Tl2TeBr6 (P4/mnc): calculated and measured properties

Volume: calculated: r²SCAN-L 33.98 Å³/atom; rev-vdW-DF2 32.9 Å³/atom; SCAN 33.35 Å³/atom; optB88-vdW 33.28 Å³/atom; vdW-DF-cx 32.17 Å³/atom; HSE06 35.51 Å³/atom; LDA 29.81 Å³/atom; BEEF-vdW 38.34 Å³/atom; rVV10 33.25 Å³/atom; r2SCAN 33.92 Å³/atom; PBE0 35.34 Å³/atom; PBE 36.19 Å³/atom; PBEsol 31.97 Å³/atom; vdW-DF3-opt2 32.38 Å³/atom | expt.: 33.10 Å³/atom (diffraction)
Lattice constant a: calculated: LDA 7.046 Å; revTPSS 7.41 Å; vdW-DF-cx 7.252 Å; PBE0 7.541 Å; PBEsol 7.232 Å; rev-vdW-DF2 7.307 Å; LAK 7.482 Å; rVV10 7.317 Å; vdW-DF2 7.588 Å; r²SCAN-L 7.416 Å; PBE 7.589 Å; HSE06 7.555 Å; r2SCAN 7.408 Å; SCAN 7.359 Å | expt.: 7.468 Å (X-ray powder diffraction)
Lattice constant c: calculated: SCAN 11.09 Å; rev-vdW-DF2 11.09 Å; HSE06 11.18 Å; MS2 11.09 Å; r²SCAN0 11.07 Å; B3LYP 11.45 Å; vdW-DF2 11.54 Å; r²SCAN-L 11.12 Å; PBEsol 10.99 Å; LDA 10.81 Å; PBE 11.3 Å; r2SCAN 11.12 Å; vdW-DF3-opt2 11.04 Å; PBE0 11.19 Å | expt.: 10.682 Å (X-ray powder diffraction)